First-principles data

[TPSS] ordered MnS0.5Se0.5 [No. 156], biaxial ε_∥ = +1.6%, (10-10) plane (remark: not the ground state): magnetic moment = 2.50 μB/atom
[DFT (LDA)] SnGeSeTe [R3m]: electron effective mass m* = 0.27 m0
[DFT-PBEsol] potassium gold copper oxide (K2AuCuO4) [No. 38]: volume = 18.4 Å³/atom
[SevenNet-l3i5 (machine-learned potential)] GeO4Zr [No. 4] (remark: doubtful): volume = 11.2 Å³/atom; vs expt.: GeO4Zr (I41/a): volume = 10.41 Å³/atom (diffraction)
[DFT-PBE] Nb-Mo-Cu-Al compound Nb3Mo3CuAl [No. 146], applied [11-20]–[0001] shear of +3.6%: electronic density of states near the Fermi level (within about 0.2 eV) = 1.012 states/eV per atom, strain-induced change in total energy = 6.342 meV atom⁻¹, shearing stress (τ) = 3.503 GPa
[DFT-PBE] molybdenum silicide (MoSi) [No. 198], biaxial ε_∥ = +1.2%, (110) plane: electronic density of states near the Fermi level (within about 0.2 eV) = 0.701 states/eV per atom, strain-induced change in total energy = 5.213 meV atom⁻¹, average of the two in-plane principal stresses (tension taken as positive) = 4.814 GPa
[DFT-PBEsol] ordered AlAs0.5Sb0.5 [No. 160], uniaxially strained by -3% along [0001]: strain averaged over the two transverse directions = 0.716 %
[DFT-PBE] Fe6AgP4 [P-6m2]: volume = 11.6 Å³/atom